α-Sn2P2O7 (P21/c, no. 14)
functional: DFT-PBEsol
volume per atom: 15.1 Å³ per atom
lab value: Sn2P2O7 (P-1): volume = 15.19 Å³/atom (293 K, diffraction)

ScBiAl2O6 (P-3m1)
functional: MACE-MPA-0 (machine-learned potential)
volume per atom: 11.8 Å³ per atom

tetragonal SrZrO3, -1% strain applied along the [110] axis
functional: DFT-PBE
volume per atom: 14.1 Å³ per atom
lab value: unstrained SrZrO3 (Pnma): volume = 13.79 Å³/atom (diffraction)

WMoS4 (P-6m2, no. 187), pressure: 1.5 GPa
functional: GFN1-xTB (tight binding)
volume per atom: 16.9 Å³ per atom

GaAlP2 (P-4m2, no. 115), +0.75% strain applied along the [001] axis
functional: GFN1-xTB (tight binding)
volume per atom: 22.0 Å³ per atom

In8Te2Se3S3 (P3m1, no. 156), -0.8% strain applied along the [1-100] axis
functional: PBE+D3(BJ)
volume per atom: 29.6 Å³ per atom

PbH2 (P41212, no. 92)
functional: DFT-r2SCAN
volume per atom: 17.3 Å³ per atom

InBP2 (R3m), +1.2% biaxial strain in the (0001) plane
functional: DFT-PBEsol
volume per atom: 18.2 Å³ per atom

Li2TaNbO6 (R3, no. 146)
functional: DFT (LDA)
volume per atom: 10.2 Å³ per atom

SnCSi6 (P-42m), -1% biaxial strain in the (001) plane
functional: DFT-PBE
volume per atom: 18.8 Å³ per atom

GeSi3 (Pmm2), at 1 GPa
functional: GFN1-xTB (tight binding)
volume per atom: 22.3 Å³ per atom

Pt3Zn3Sb2 (Pmm2, no. 25), pressure: 2 GPa
functional: DFT-PBEsol
volume per atom: 16.7 Å³ per atom

PdAu2Sn2Sb (P-4m2, no. 115)
functional: PET-MAD-S 1.6 (machine-learned potential)
volume per atom: 23.2 Å³ per atom

GeZrTi2O8 (Imm2, no. 44)
functional: DFT-PBE
volume per atom: 11.1 Å³ per atom

Fe3ZnC (Pm-3m, no. 221), -0.8% (001) biaxial strain
functional: DFT-PBE
volume per atom: 10.7 Å³ per atom

AuAlS2 (P4/mmm, no. 123), -0.5% (010) biaxial strain
functional: rev-vdW-DF2
volume per atom: 17.4 Å³ per atom

ZnO (P42/mnm, no. 136), +3% (001) biaxial strain
functional: vdW-DF-cx
volume per atom: 12.9 Å³ per atom
lab value: unstrained ZnO (P63mc): volume = 11.90 Å³/atom (293 K, diffraction)

NaTiNBr (R3m, no. 160), -1.5% (0001) biaxial strain
functional: AM05
volume per atom: 15.7 Å³ per atom

Pt2Pd2GeSi3 (Pm, no. 6)
functional: DFT-PBEsol
volume per atom: 15.3 Å³ per atom

Lu2CdS4 thiospinel, -0.8% (001) biaxial strain
functional: DFT-r2SCAN
volume per atom: 24.1 Å³ per atom
lab value: unstrained Lu2CdS4 (Fd-3m): volume = 23.41 Å³/atom (diffraction)

ZrSi3O8 (Fmm2)
functional: DFT-r2SCAN
volume per atom: 20.5 Å³ per atom

Cu8SbAs3 (Amm2), -0.5% biaxial strain in the (010) plane
functional: PET-OMAD-S (machine-learned potential)
volume per atom: 14.2 Å³ per atom

WMoN2 (P63/mmc)
functional: DFT (LDA)
volume per atom: 9.8 Å³ per atom

ZrTi3O8 (P1, no. 1)
functional: SevenNet-l3i5+D3(BJ) (machine-learned potential)
volume per atom: 10.5 Å³ per atom